First-principles data

Mn₂NiCo in P-6m2, no. 187, on the lattice of CoNiPt2
functional: PBEsol+DMFT
calculated band gap Eg: 0.00 eV

PtF₄ in I4₁md, no. 109, +1.5% uniaxial strain along [110]
functional: DD-RSH-CAM
calculated band gap Eg: 5.43 eV

TiNBr in R-3m
functional: r2SCAN+D3(BJ)
calculated band gap Eg: 0.77 eV

Al₁₀MgO₁₆ in R3m, no. 160, +1.6% uniaxial strain along [1-100], other dimensions held
functional: DFT (r2SCAN)
calculated band gap Eg: 5.39 eV

AuRuTi₄ in P4/mmm, no. 123, on the lattice of Zr4RuAu
functional: rMS-RPBEl
calculated band gap Eg: 0.00 eV

wurtzite ZnS in P6₃mc, no. 186, +3% biaxial strain in the (11-20) plane
functional: hybrid DFT (HSE06)
calculated band gap Eg: 2.97 eV
lab value: unstrained ZnS (2H, P63mc): band gap 3.91 eV (2 K, gap at Gamma)

orthorhombic CaTiO3 in Pnma
functional: mBEEF
calculated band gap Eg: 2.84 eV
lab value: band gap 3.3 eV (powder, diffuse reflectance)

NaSbO₃ in Cmcm, no. 63
functional: DFT-PBEsol
calculated band gap Eg: 1.00 eV
lab value: NaSbO3 (ilmenite, R-3): band gap 3.6 eV

BaAs₂O₆ in C2/c, no. 15
functional: DFT-PBEsol
calculated band gap Eg: 2.89 eV

MgGeP2 in I-42d
functional: DFT (r2SCAN)
calculated band gap Eg: 1.74 eV
lab value: MgGeP2 (sphalerite, F-43m): band gap 2.0 eV

Ni₄Co₅Pt in P3m1, no. 156
functional: DFT-PBEsol
calculated band gap Eg: 0.00 eV

SbAs₅S₃Se₆ in Cm, no. 8, +3% uniaxial strain along [100], other dimensions held
functional: GLLB-SC
calculated band gap Eg: 0.96 eV

Al₂PtNi in P4/mmm, no. 123, +3% shear strain between [100] and [001]
functional: hybrid DFT (HSE06)
calculated band gap Eg: 0.00 eV

TiLi₂MgS₄ in I-42m, no. 121
functional: DFT (r2SCAN)
calculated band gap Eg: 2.36 eV

WPt5 in P4/mmm, at 10 GPa
functional: DFT-PBEsol
calculated band gap Eg: 0.00 eV

Ni₅Co₇ in Pmm2, no. 25, +1% uniaxial strain along [001]
functional: hybrid DFT (HSE06)
remark: doubtful: the cell isn't fully relaxed
calculated band gap Eg: 0.00 eV

C10H12N2 in P21/c
functional: rMGGAC
calculated band gap Eg: 4.54 eV

CdCa₂O₃ in C2/c, no. 15
functional: hybrid DFT (HSE06)
calculated band gap Eg: 3.46 eV

TiRu2Al5 in P2/m, on the lattice of TiNi2Al5
functional: rMS-RPBEl
calculated band gap Eg: 0.00 eV

NpNi2Ge2 in P4/mmm
functional: PBEsol+SOC
calculated band gap Eg: 0.00 eV

ZnRh₃Ca₂ in R-3m, no. 166
functional: hybrid DFT (HSE06)
calculated band gap Eg: 0.00 eV

ordered Cu₂ZrTe₂.₅S₀.₅ in Cm, no. 8, +4.5% biaxial strain in the (001) plane, other dimensions held
functional: DFT (r2SCAN)
calculated band gap Eg: 0.43 eV

GaSc₄SeS₂ in P2/m, no. 10
functional: DFT (LDA)
calculated band gap Eg: 0.00 eV

NiCu6Ge in P-6m2, on the lattice of PdCu6Ge
functional: MS1
calculated band gap Eg: 0.00 eV